First-principles data

GGA-PBEsol gives cubic ZnS (biaxial ε_∥ = -1.5%, (001) plane) a m_e* of 0.17 mₑ. Measurements on unstrained ZnS (cubic, F-43m) find an electron mass of 0.34 m_e.

r²SCAN predicts that Sc2GaN3 [Immm] has an average volume per atom of 10.9 Å³ per atom.

DFT-LDA gives RhCuIn2 [P4/mmm] an electronic DOS in a window of about ±0.2 eV centered on the Fermi energy of 0.462 states/eV per atom and a mean magnitude of the group velocity on the Fermi surface of 5.678 10⁵ m/s.

PBE+SOC predicts that zinc-blende ZnSe [F-43m] has an average volume per atom of 24.2 Å³ per atom. Experimentally, it has a volume of 22.55 Å³/atom (diffraction).